DFT results

Cu7Al6 [R-3m]
functional: r²SCAN+D3(BJ)
volume: 12.9 Å³ per atom

BaSr2CaSb2O [I4mm]
functional: r2SCAN
volume: 31.3 Å³ per atom

Ag2HgSnS2Se2 [P1]
functional: PET-OMAD-S (machine-learned potential)
volume: 25.5 Å³ per atom

Zr6ON3 [R3]
functional: MACE-MPA-0 (machine-learned potential)
volume: 14.6 Å³ per atom

Ta3Fe7CoSn [R3m]
functional: PET-OMat-S (machine-learned potential)
volume: 13.4 Å³ per atom

NiCu [Pmma]
functional: PBEsol
volume: 10.8 Å³ per atom

Rb2CdCl2Br2 [I4/mmm]
functional: PET-OMAD-S+D3(BJ) (machine-learned potential)
volume: 30.9 Å³ per atom

SrPb3TiVO8 [Amm2]
functional: PBEsol
volume: 13.5 Å³ per atom

ZrUS2Se2 [Pmn21]
functional: r2SCAN
volume: 20.8 Å³ per atom

Ga6PSb5 [C2]
functional: r2SCAN
volume: 27.2 Å³ per atom

Sr2Zn2BiAsF2 [Imma]
functional: HSE06
volume: 21.4 Å³ per atom

Zn3Al2Te6 [R3]
functional: r2SCAN
volume: 30.4 Å³ per atom

PtGaGe [F-43m]
functional: MACE-MPA-0 (machine-learned potential)
volume: 18.2 Å³ per atom

Ta5VCr2 [I4/mmm]
functional: MACE-MPA-0 (machine-learned potential)
volume: 16.0 Å³ per atom

GeI2 [R-3m]
functional: r²SCAN+rVV10
volume: 35.5 Å³ per atom
expt.: GeI2 (P-6m2): volume = 32.94 Å³/atom (diffraction)

Pd3NiCu2 [P4/mmm]
functional: PBEsol
volume: 12.9 Å³ per atom

Co2NiAl3 [P3m1]
functional: PBEsol
volume: 12.4 Å³ per atom

PtPd8Zn2 [C2/m]
functional: r2SCAN
volume: 14.7 Å³ per atom

CoNiCu2 [C2/m]
functional: PBEsol
volume: 10.9 Å³ per atom

TaNb9 [P4/mmm]
functional: r2SCAN
volume: 18.0 Å³ per atom

LaCoC2 [Cc]
functional: r²SCAN+rVV10
volume: 13.4 Å³ per atom

Ti2Mo3S10 [Cm]
functional: rVV10
volume: 18.7 Å³ per atom

ordered BaAl1.5Ga0.5O4 [P3]
functional: PBEsol
volume: 15.0 Å³ per atom

KBH4 [P42/nmc]
functional: MACE-MPA-0 (machine-learned potential)
volume: 12.3 Å³ per atom
expt.: volume = 12.01 Å³/atom (diffraction)

CoPd [P21/m]
functional: PBEsol
volume: 12.7 Å³ per atom

AgAu5Cu10 [Immm]
functional: PET-MAD-S 1.6 (machine-learned potential)
volume: 13.9 Å³ per atom

CuBiSF2 [Cmcm]
functional: r2SCAN
volume: 17.6 Å³ per atom

Si2CGe [C2/m]
functional: MACE-MPA-0 (machine-learned potential)
volume: 16.0 Å³ per atom

La6SbTe3S2 [C2/m]
functional: PET-OMat-S (machine-learned potential)
volume: 31.2 Å³ per atom

Sc3InCr2O12 [Amm2]
functional: r2SCAN
volume: 11.8 Å³ per atom

Ca2Pb3As3O12Br [P63/m]
functional: HSE06
volume: 15.8 Å³ per atom

PtTe [R-3m]
functional: rev-vdW-DF2
volume: 23.2 Å³ per atom
expt.: volume = 22.65 Å³/atom (diffraction)